Computed values

Crystal & Space group & System & expt. & Theory & Volume [Å³ per atom] \\
\hline
β′-AgZn & Pm-3m & - & volume 15.72 Å³/atom (diffraction) & GGA-PBEsol & 15 \\
CdHg₂SeTe₂ & I4̄m2, #119 & - & - & SevenNet-l3i5 (machine-learned potential) & 35 \\
PtAu2 & Cmcm & - & - & PET-OMat-S (machine-learned potential) & 17 \\
N₂TiZr & R3̄m, #166 & - & - & r²SCAN & 11 \\
PTa & I4₁md, #109 & - & - & r²SCAN & 16 \\
NbO₈TiW₂ & Pmmm, #47 & +2% uniaxial strain along [010] & - & GGA-PBEsol & 11 \\
Pb₄Pt & Ccce, #68 & - & Pb4Pt (P4/nbm): volume 26.55 Å³/atom (diffraction) & GGA-PBEsol & 27 \\
Pb2NbSnO6 & Pmm2 & - & - & GGA-PBE & 16 \\
LiMn₂NaO₄ & P2, #3 & - & - & GGA-PBEsol & 10 \\
brookite O₂Ti & - & -3% uniaxial strain along [010] & unstrained O2Ti (Pbca): volume 10.72 Å³/atom (diffraction) & GFN1-xTB (tight binding) & 9 \\
In₂NP & P4̄m2, #115 & - & - & PET-MAD-S 1.6 (machine-learned potential) & 20 \\
CoGe₂PtSi₂ & R3̄m, #166 & - & - & SevenNet-l3i5 (machine-learned potential) & 15 \\
CoNiSi₂ & Pmc2₁, #26 & at 3 GPa & - & GGA-PBE & 12 \\
Ni₂Si & P6̄2m, #189 & at 5 GPa & Ni2Si (P63/mmc) at ambient pressure: volume 10.51 Å³/atom (diffraction) & r²SCAN & 10 \\
GeMg₂O₆Zr & R3, #146 & - & - & AM05 & 11 \\
B2 AlRu & Pm3̄m, #221 & -4.5% uniaxial strain along [001] & unstrained AlRu (Pm-3m): volume 13.39 Å³/atom (diffraction) & GGA-PBEsol & 13 \\